Calculated properties

DFT (r2SCAN) predicts that a Sb-for-Zr substitution in a sheet of ZrNbSe4 (1 in 6) has a lattice parameter a of 3.666 Å, a b lattice parameter of 6.453 Å, a vertical height h between the lowest and highest atoms of 3.314 Å, an average nearest-neighbor distance at the 6-coordinate dopant site of 2.746 Å and a per-atom area change ΔA/A0 of 2.309 %. r2SCAN+D3(BJ) gives HfSe3 (No. 11) a lattice parameter a of 5.398 Å, a b lattice parameter of 3.725 Å, a unit-cell edge length c of 9.457 Å and an angle between the a and c axes of the conventional cell of 97.56 deg. In experiments on it, a = 5.379 Å (295 K, powder X-ray diffraction, on the paper's own axes).